Simulation summary

* SnO2 (P3221), (0001) surface, 10.6 Å film: HSE06@PBE ionization energy 8.86 eV; vs experimental value: SnO2 (P42/mnm): ionisation energy = 7.9 eV
* vacancy-ordered double perovskite Rb₂TeCl₆(111), t_film = 6.1 Å: DFT-LDA ionization energy 6.28 eV
* ZrSiC₂(101̄0) (P6₃mc), t_film = 14.3 Å: DFT (PBEsol) ionization energy 3.24 eV
* WZ AlAs(112̄0), t_film = 8.0 Å: PBE+D3(BJ)-ATM ionization energy 5.50 eV; vs experimental value: AlAs (F-43m): ionisation energy = 6 eV
* ZrTiO₄(100) (I4̄m2), t_film = 7.8 Å: DFT (PBEsol) ionization energy 6.82 eV
* Cd₃Br₄Cl₂ (P1̄), 2D sheet, 2L: r2SCAN+D4 ionization energy 7.70 eV
* 3R-WS2 (R3m), sheet, 2 layers: DFT (PBE) (remark: doubtful) ionization energy 5.20 eV; vs experimental value: WS2 (R3m): ionisation energy = 5.74 eV (film, 1 layer)
* Hf₃S₅Se (R3), 2D sheet, 1 monolayer: HSE06@PBE ionization energy 6.74 eV
* MgFeClI2Br, sheet: HSE06 hybrid DFT (remark: doubtful) ionization energy 6.47 eV
* Tl₂SnCl₆(111) (Fm3̄m), t_film = 5.9 Å: DFT-LDA ionization energy 7.40 eV
* Sc₅AlN₆(100) (C2/m), t_film = 6.7 Å: DFT (PBE) ionization energy 3.28 eV
* Mg₂SSe(112̄0) (P3m1), t_film = 8.3 Å: r2SCAN+D3(BJ) ionization energy 6.68 eV
* Cs₂HfS₃(010) (P2₁/m), t_film = 7.7 Å: HSE06@PBE ionization energy 4.99 eV
* AgO₄I(100) (I4̄2m), t_film = 5.2 Å: PBE+D3 ionization energy 6.68 eV
* Bi₂Te₃ (R3̄m), 2D sheet, 3L: PBE+D3(BJ) ionization energy 4.89 eV; vs experimental value: Bi2Te3 (R-3m): ionisation energy = 5.3 eV (photoemission threshold)
* BaMg₂P₂(112̄0) (P3̄m1), t_film = 6.6 Å: PBE+D4 ionization energy 3.86 eV
* Ga3Al2AsSb4 (Imm2), (100) surface, 8.6 Å film: r2SCAN meta-GGA ionization energy 4.92 eV
* SbInSeTe2, neutral Te vacancy (next to 3 Sb) in a sheet, 35-atom cell: DFT (PBEsol) (remark: doubtful: the k-points may have missed a band edge, or a crossing of bands) ionization energy 4.63 eV
* TiSnSe₄(110) (Imma), t_film = 7.8 Å: DFT (PBEsol) ionization energy 5.72 eV
* HfSiSe(100) (P4/nmm), t_film = 7.2 Å: r2SCAN meta-GGA ionization energy 4.75 eV
* zinc-blende AlN(110), t_film = 7.7 Å: HSE06@PBE ionization energy 6.42 eV; vs experimental value: AlN (P63mc): ionisation energy = 9.5 eV (air-exposed epitaxial film, unchanged after sputter and anneal, synchrotron ARUPS)
* Al₂AsP(010) (Pmc2₁), t_film = 20.4 Å: DFT (PBEsol) ionization energy 5.38 eV
* 4H-SnS₂, 2D sheet, 4L: HSEsol (remark: doubtful) ionization energy 7.22 eV; vs experimental value: SnS2 (P-3m1): ionisation energy = 6.44 eV (single crystal, 300 K, slight surface contamination, possible band bending, XPS)
* Cd₃SeS₂(100) (Imm2), t_film = 6.3 Å: r2SCAN meta-GGA ionization energy 6.03 eV
* ZrSeTe (R3m), 2D sheet, 2L: PW91 ionization energy 5.60 eV
* YSc₂AlN₄(112̄0) (R3m), t_film = 4.7 Å: DFT-LDA ionization energy 3.82 eV
* cubic CsI(110), t_film = 16.5 Å: HSE06@PBE ionization energy 5.61 eV; vs experimental value: CsI (Pm-3m): ionisation energy = 6.45 eV (photoelectric threshold)
* InGaSSe, 2D sheet: DFT (PBE) (remark: doubtful) ionization energy 6.30 eV
* altaite (PbTe), (001) facet, t_film = 19.3 Å: r2SCAN meta-GGA ionization energy 4.67 eV; vs experimental value: PbTe (Fm-3m): ionisation energy = 5 eV (sum of gap and electron affinity)
* Hg2PBr (R3m), (11-20) surface, 4.3 Å film: DFT-LDA ionization energy 5.78 eV
* Mg₂CdHg₂S₅(100) (I4̄m2), t_film = 8.2 Å: DFT-LDA (remark: doubtful: the cells may differ in a second way, such as a distortion that only some of them made, so their differences needn't come from the stated change) ionization energy 5.99 eV
* beta-Si₃N₄(0001), t_film = 7.3 Å: PBE+D3(BJ) ionization energy 5.76 eV